Simulation summary

| Formula | Symmetry | Case | Functional | Remark | Result | experiment |
|---|---|---|---|---|---|---|
| cubic double perovskite Ba2YNbO6 | - | - | DFT-PBE | - | theoretical E_gap 3.02 eV | band gap 3.8 eV (powder, diffuse reflectance) |
| Au1 Li1 Sn1 | - | (10-10) slab, about 8 Å thick, with Zn for the outermost Sn | DFT-PBEsol | - | electron work function 3.93 eV | - |
| chalcopyrite CuGaTe2(110) slab | #122 | 8.5 Å film | HSE03 | - | theoretical E_gap 1.53 eV | bulk CuGaTe2 (chalcopyrite, I-42d): band gap 1.24 eV |
| Cd2 Mg1 O4 Zn1 | #47 | - | DFT-PBEsol | - | electronic DOS in a window of about ±0.4 eV centered on the Fermi energy 0.022 states/eV per atom; maximum phonon frequency at Γ (simulation cell) 513.2 cm-1 | - |
| Cr1 Mo2 N4 W1 | #164 | neutral molybdenum on the chromium site (Mo_Cr), 32-atom cell | DFT-PBE | - | electronic DOS in a window of about ±0.4 eV centered on the Fermi energy 0.481 states/eV per atom | - |
| B1 Ga3 N1 P3 | #38 | - | MACE-MPA-0 (machine-learned potential) | - | Hill-averaged shear modulus GH 36.23 GPa; polycrystalline Young's modulus (Hill) 91.79 GPa; isotropic Poisson ratio (VRH) 0.267; empirically predicted hardness HV 5.471 GPa; longitudinal sound velocity vl (polycrystalline) 5.184 km s⁻¹; transverse acoustic velocity vT in polycrystalline form 2.924 km s⁻¹ | - |
| Al2 Ga3 In1 P6 | #146 | neutral gallium on the phosphorus site (Ga_P) (site 3 of 4), 24-atom cell | WC | doubtful | total magnetic moment per cell 0.145 μ_B; largest local magnetic moment (spin contribution) 0.036 μ_B | - |
| S3 Se5 Sn2 Zr2 | #1 | neutral sulfur on the selenium site (S_Se) (site 1 of 5), 24-atom cell | HSEsol | - | theoretical largest gap near EF 1.010 eV; theoretical energy separation between the highest filled and lowest empty states 1.010 eV | - |